Calculated properties

Calculations on CuAu-type copper indium selenide with HSE06 hybrid DFT yield a calculated least direct gap of 0.68 eV and a calculated band gap with spin-orbit coupling of 0.60 eV. As measured, CuInSe2 (I-42d) has a band gap of 1.04 eV (298 K). As measured, CuInSe2 (chalcopyrite, I-42d) has a band gap of 1.01 eV (300 K).
With HSEsol, we obtain for AgZnInTe3 (space group Cm) a calculated least direct gap of 0.98 eV, a calculated band gap with spin-orbit coupling of 0.82 eV, a density of 5.97 g/cm³ and an energy above competing phases of 14 meV/atom.
Calculations on In3AsP2 (space group Cc) with HSE06 hybrid DFT yield a calculated least direct gap of 1.07 eV and a calculated band gap with spin-orbit coupling of 1.01 eV.
Calculations on La2CoO4 (space group P42/ncm) with HSE06 hybrid DFT yield a calculated least direct gap of 2.93 eV.
Calculations on Al5As3Se3 (space group Cm) with HSE06 hybrid DFT yield a calculated least direct gap of 2.18 eV.
With HSE06 hybrid DFT, we obtain for B1 indium mononitride a calculated least direct gap of 1.92 eV and a calculated band gap with spin-orbit coupling of 1.03 eV. In the lab, InN (P63mc) shows a band gap of 0.7 eV (photoluminescence). In the lab, InN (phase not stated) shows a band gap of 0.7 eV (approximate, revised value).
Calculations on CaAsS3 (space group P21/c) with HSE06 hybrid DFT yield a calculated least direct gap of 3.29 eV and a calculated band gap with spin-orbit coupling of 3.13 eV.
Calculations on ordered Hg0.5Cd0.5Te (space group R3m) with HSE06 hybrid DFT yield a calculated least direct gap of 0.59 eV.
Calculations on HgS2O7 (space group P-1) with HSE06 hybrid DFT yield a calculated least direct gap of 4.72 eV and a calculated band gap with spin-orbit coupling of 4.45 eV.
Calculations on RbBaP (space group Pnma) with HSE06 hybrid DFT yield a calculated least direct gap of 1.74 eV, a density of 3.79 g/cm³ and an energy above competing phases of 1 meV/atom.
With HSE06 hybrid DFT, we obtain for TiSi2O6 (space group C2/c) a calculated least direct gap of 5.28 eV.
With HSE06 hybrid DFT, we obtain for Rb2Li2ZrSe4 (space group C222) a calculated least direct gap of 3.22 eV.
Calculations on CuMg2InS4 (space group Pmn21) with HSE06 hybrid DFT yield a calculated least direct gap of 2.43 eV and a calculated band gap with spin-orbit coupling of 2.42 eV.
Calculations on Sn16(AsF3)(BF4)7F25 (space group Cm) with HSE06 hybrid DFT yield a calculated least direct gap of 5.17 eV and a calculated band gap with spin-orbit coupling of 5.06 eV.
Calculations on MgAgAs-type hafnium nickel stannide with HSE06 hybrid DFT yield a calculated least direct gap of 1.49 eV and a calculated band gap with spin-orbit coupling of 0.40 eV. In experiments on it, the band gap is 0.22 eV (half-Heusler, approximate, undoped).
With HSE06 hybrid DFT, we obtain for LuCu2O4 (space group I41/a) a calculated least direct gap of 2.12 eV, a density of 8.20 g/cm³ and an energy above competing phases of 23 meV/atom.
With HSE06 hybrid DFT, we obtain for Cu2CdSiSe4 (space group I-42m) a calculated least direct gap of 1.55 eV and a calculated band gap with spin-orbit coupling of 1.48 eV.
With r²SCAN+U, we obtain for Li2Ni3Si3O10 (space group C2/c) a calculated least direct gap of 3.85 eV.
With HSE06 hybrid DFT, we obtain for LiBeAs (space group P4/nmm) a calculated least direct gap of 1.92 eV and a calculated band gap with spin-orbit coupling of 1.49 eV.
With HSE06 hybrid DFT, we obtain for Sn2Sb2Te4S (space group P-3m1) a calculated least direct gap of 0.34 eV.
With HSE06 hybrid DFT, we obtain for Mg3Te2Se (space group Cc) a calculated least direct gap of 3.15 eV, a calculated band gap with spin-orbit coupling of 2.93 eV, a density of 3.62 g/cm³ and an energy above competing phases of 13 meV/atom.
With HSE06 hybrid DFT, we obtain for CaGe(BO3)2 (space group R-3) a calculated least direct gap of 6.94 eV.
With HSE06 hybrid DFT, we obtain for BiInSeS2 (space group P21/m) a calculated least direct gap of 2.05 eV, a calculated band gap with spin-orbit coupling of 1.26 eV, a density of 5.73 g/cm³ and an energy above competing phases of 39 meV/atom.
With HSE06 hybrid DFT, we obtain for pyrochlore neodymium zirconium oxide (remark: 4f levels left out) a calculated least direct gap of 5.17 eV.
With HSE06 hybrid DFT, we obtain for In2Ti2O7 (space group Fd-3m) a calculated least direct gap of 2.24 eV and a calculated band gap with spin-orbit coupling of 2.02 eV.
Calculations on CuMo2O7 (space group P2/c) with HSE06 hybrid DFT yield a calculated least direct gap of 3.68 eV, a density of 3.83 g/cm³ and an energy above competing phases of 37 meV/atom.
With HSE06 hybrid DFT, we obtain for GaSiO3 (space group P-31m) a calculated least direct gap of 5.27 eV and a calculated band gap with spin-orbit coupling of 5.25 eV.
Calculations on strontium zincate (space group Pnma) with r2SCAN meta-GGA yield a calculated least direct gap of 2.78 eV. Measurements on SrZnO2 (Pnma) find a band gap of 3.95 eV (nanostructure, optical absorption edge).
Calculations on Mg2Al2Te2S3 (space group P-3m1) with HSE06 hybrid DFT yield a calculated least direct gap of 3.65 eV.
Calculations on RbNd2CuS4 (space group Cmcm) with HSE06 hybrid DFT (remark: 4f levels left out) yield a calculated least direct gap of 1.86 eV and a calculated band gap with spin-orbit coupling of 1.77 eV.
With HSE06 hybrid DFT, we obtain for aluminum orthotantalate (space group C2/m) a calculated least direct gap of 6.08 eV.
With HSE06 hybrid DFT, we obtain for Na6Si2Se7 (space group C2/c) a calculated least direct gap of 3.31 eV and a calculated band gap with spin-orbit coupling of 3.25 eV.